Simulation summary

BaPbTiSnO6 in F-43m / PBE+U (remark: doubtful: the cell and its end members may not have kept one structure) / mixing enthalpy with respect to Fm-3m Ba<sub>2</sub>TiSnO<sub>6</sub> and Fm-3m Pb<sub>2</sub>TiSnO<sub>6</sub>: -0.761 meV atom⁻¹
bcc Fe in #229 / DFT (r2SCAN) / average DOS within approximately ±0.4 eV of the Fermi level: 0.742 states/eV per atom / degree of spin polarisation around E<sub>F</sub>: -63.21 % / isotropic shear modulus μ (Hill approximation): 63.25 GPa / Hill Young's modulus E<sub>H</sub>: 169.5 GPa / elastic stiffness c11: 222.0 GPa / elastic stiffness c12: 154.2 GPa; vs experimental value: shear modulus 81.2 GPa (polycrystal, 10 MHz pulse-echo), Young's modulus 200 GPa (bcc, 298 K), C11 226 GPa (α, 298 K), C12 140 GPa (α, 298 K)
orthorhombic ordered Zr<sub>0.5</sub>Ti<sub>0.5</sub>Si(100) surface in #31, 5.5-Å-thick slab / DFT (LDA) / work function φ: 4.13 eV
monoclinic ordered MgSnSi<sub>0.5</sub>Ge<sub>0.5</sub>O<sub>5</sub> in #8 / DFT (PBE) / ω<sub>max</sub>(Γ) of the simulation cell: 792.6 1/cm